When cubic HfO2 [Fm-3m] is calculated with r²SCAN, the shear modulus μ is 123 GPa and the Young's modulus is 321 GPa. In experiments on HfO2 (P21/c), the shear modulus is 109.2 GPa (powder, sonic resonance at room temperature). In experiments on HfO2 (monoclinic, P21/c), the Young's modulus is 240 GPa (298 K).
We ran HSE06, on the structure from r²SCAN+U, of the electrons alone, at long wavelengths on cobalt dititanate [Cmcm] and found that its refractive index from the HSE06 hybrid functional is 2.193 and its Δn (HSE06) is 0.101.
When the (102) surface plane of Fe6CoSi [P4/mmm] is calculated with r²SCAN, the γ_surf is 2.6 J/m².
We ran r²SCAN on CsMgNbO4 [F-43m] and found that its K_0 is 64 GPa.